Computed values

We ran DFT (LDA) on SnS (P-6m2) and found that its volume per atom is 22.4 Å^3/atom. In experiments on SnS (Pnma), the volume is 24.19 Å³/atom (diffraction).
We ran DFT-r2SCAN on Ti4Co3 (R-3, no. 148) and found that its magnetic moment per atom is 0.52 μB per atom.
When MoRu3Co2 (P-6m2) is calculated with MACE-MPA-0 (machine-learned potential), the VRH shear modulus G is 112.8 GPa, the VRH-averaged elastic modulus E is 296.7 GPa, the stiffness matrix element C11 is 431.8 GPa, the stiffness matrix element C12 is 202.3 GPa, the stiffness matrix element C13 is 172.5 GPa and the stiffness matrix element C33 is 457.7 GPa.
We ran HSE06+D3 on WMo3Se8 (P-6m2) (-1% biaxial strain in the (0001) plane) and found that its cell length a is 3.231 Å, its unit cell dimension c is 26.31 Å, its ρ is 7.705 g cm⁻³, its mean nearest-neighbour distance is 2.502 Å, its d_min(Mo–first shell) is 2.500 Å and its largest Mo–ligand distance in the first coordination shell is 2.500 Å.
When C20H10N2 (P-1) is calculated with r2SCAN+D3(BJ) (remark: doubtful: two programs disagree under rVV10), the cell length a is 3.761 Å. Experimentally, it has a = 3.79, b = 12.861, c = 13.503 Å (100 K, X-ray diffraction, on the paper's own axes).
We ran PET-MAD-S 1.6 (machine-learned potential) on Ag2BiGaSe4 (P-1, no. 2) (P-1 ordered phase) and found that its VRH shear modulus G is 11.13 GPa, its VRH-averaged elastic modulus E is 30.36 GPa, its largest normal-mode wavenumber at the simulation cell's Brillouin-zone center is 246.9 cm-1, its energy relative to the ordered C2/m structure is -78.48 meV per atom, its Poisson's ratio from the Hill-averaged bulk and shear moduli is 0.363 and its polycrystalline longitudinal sound velocity is 2.873 km/s.
When C7H5As (Pc, no. 7) is calculated with HSE06+D3, the calculated electronic band gap is 3.25 eV.
When Sc3Ru2Ga (P4/mmm, no. 123) (+2% biaxial strain in (001), no Poisson relaxation) is calculated with DFT-PBEsol, the electronic DOS in a window of about ±0.2 eV centered on the Fermi energy is 0.501 states/eV per atom, the E(ε) − E(0) is 12.24 meV per atom and the avg. in-plane stress (+ = tension) is 5.477 GPa.
When RbKNaSb (P63mc, no. 186) is calculated with DFT (LDA), the mh* (harmonic average over directions) is 0.683 m_0.
When cubic perovskite KNbO3 (uniaxial strain ∥ [001]: +3%) is calculated with AK13, the 50th-percentile optical transition energy is 5.063 eV.
We ran DFT-PBEsol on cubic double perovskite Ba2FeMoO6 (-0.8% (110) biaxial strain) and found that its calculated electronic band gap is 0.00 eV.
We ran MACE-MPA-0 (machine-learned potential) on CaAg6Ga2 (P4/mmm, no. 123) (remark: doubtful: it relaxed to a cell whose proportions differ from the given one's by over 8%) and found that its volume per atom is 20.0 Å^3/atom.
We ran DFT-PBEsol on BaVMnP2 (I-4m2, no. 119) (-2.25% (001) biaxial strain) and found that its cell length a is 3.691 Å, its unit cell dimension c is 13.35 Å, its ρ is 5.573 g cm⁻³, its mean nearest-neighbour distance is 2.510 Å, its d_min(Ba–first shell) is 3.240 Å and its largest Ba–ligand distance in the first coordination shell is 3.240 Å.
When C10H8I2F2N2Pt (P-1, no. 2) (under an applied pressure of 0.5 GPa) is calculated with HSE06+D3(BJ) (remark: doubtful), the effective mass of electrons is 2.22 m_0.
We ran PET-OMAD-S (machine-learned potential) on SiO2 (P212121, no. 19) (-1% (010) biaxial strain) and found that its volume per atom is 14.6 Å^3/atom. Experimentally, unstrained SiO2 (P3221) has a volume of 12.54 Å³/atom (diffraction).
When Au8InSn2 (C2/m) is calculated with HISS, the electronic DOS in a window of about ±0.4 eV centered on the Fermi energy is 0.255 states/eV per atom.
We ran DFT (LDA) on Ba8Cu3Ag3Zn2 (P1, no. 1) and found that its calculated electronic band gap is 0.00 eV.
We ran PET-OMat-S (machine-learned potential) on Na2CuBr4 (Cmmm, no. 65) and found that its volume per atom is 29.0 Å^3/atom.
We ran DFT-r2SCAN on BaRhIrSn2 (I-4m2, no. 119) (-1.2% (100) biaxial strain) and found that its electronic DOS in a window of about ±0.2 eV centered on the Fermi energy is 0.376 states/eV per atom, its E(ε) − E(0) is 2.624 meV per atom and its avg. in-plane stress (+ = tension) is -1.470 GPa.
We ran DFT-PBEsol on SrRu2O6 (P-31m, no. 162) and found that its 589 nm reflectivity is 7.940 %, its refractive index at 589 nm is 1.762, its k (589 nm) is 0.165, its refractive index at 193 nm is 2.371 and its k (193 nm) is 1.360.
When Rb3MnO4 (I-42m) (at 1 GPa) is calculated with DFT-HSE06, the calculated electronic band gap is 3.71 eV.
When Co4PtNi3 (C2/m) is calculated with MACE-MPA-0 (machine-learned potential), the incompressibility is 208 GPa.
We ran DFT-PBEsol on Cu2MgGeS2Te2 (C2, no. 5) and found that its volume per atom is 23.0 Å^3/atom.
We ran DFT-HSE06 on Hg2ZnTe3 (P-3m1, no. 164) (remark: doubtful) and found that its electronic DOS in a window of about ±0.2 eV centered on the Fermi energy is 0.458 states/eV per atom.
When C6H18Cr2N12 (R-3, no. 148) (uniaxial strain ∥ [1-100]: +1.6%) is calculated with SOGGA11, the maximum site-projected spin moment is 2.881 μ_B.
When Ba2AlO4 (I4/mmm, no. 139) is calculated with DFT-r2SCAN, the volume per atom is 14.6 Å^3/atom.
We ran r2SCAN+D3(BJ) on C3H5AuClN (P21/m, no. 11) (under an applied pressure of 1 GPa) and found that its lowest zone-center optical phonon frequency (negative if imaginary) is 34.60 cm-1.
When PbSn2Se3 (P-3m1, no. 164) is calculated with DFT-r2SCAN (remark: without LO-TO splitting), the ω_max(Γ) is 158 cm-1.
We ran DFT-HSE06 on ZnInAsSe (R3m, no. 160) (+1.5% (0001) biaxial strain) and found that its cell length a is 4.264 Å, its unit cell dimension c is 20.23 Å, its ρ is 5.225 g cm⁻³, its mean nearest-neighbour distance is 2.521 Å, its d_min(As–first shell) is 2.447 Å and its largest As–ligand distance in the first coordination shell is 2.605 Å.
We ran DFT-r2SCAN on PbSi4C7 (Amm2, no. 38) (remark: doubtful: it includes the strain energy of another functional's geometry) and found that its ΔHf is 1.12 eV/atom.
When Ti6Nb3FeRu2 (Cmmm) (-4.5% uniaxial strain along [100]) is calculated with DFT-r2SCAN, the volume per atom is 15.6 Å^3/atom.
We ran DFT-PBEsol on trirutile ZnTa2O6 (+1.5% (100) biaxial strain) (remark: doubtful: two programs disagree under PBEsol) and found that its k (193 nm) is 1.256.